Simulation summary

In experiments on K2AlF5 (P4/mmm), the volume is 16.45 Å³/atom (diffraction). PET-MAD-S 1.6 (machine-learned potential) predicts that K2AlF5 in P4/mmm has a volume of 16.0 Å³ per atom.
PBE+D3(BJ) gives PbSnO2 in P4/nmm, no. 129 a volume of 19.0 Å³ per atom.
GGA-PBE predicts that InGa2Al2Sb5 in R3m, no. 160 has a volume of 31.4 Å³ per atom.
r²SCAN gives trigermanium tetranitride in I-43d, no. 220 a volume of 11.3 Å³ per atom.
GGA-PBEsol gives W2Mo3 in Fmmm a volume of 15.5 Å³ per atom.
SevenNet-l3i5 (machine-learned potential) predicts that Cs2SiCl5F in I4mm has a volume of 30.9 Å³ per atom.
PET-OMat-S (machine-learned potential) gives SrPtGe3 in I4mm, no. 107 a volume of 21.1 Å³ per atom.
SevenNet-l3i5 (machine-learned potential) predicts that NaAgBi2O6 in R3, no. 146 has a volume of 15.2 Å³ per atom.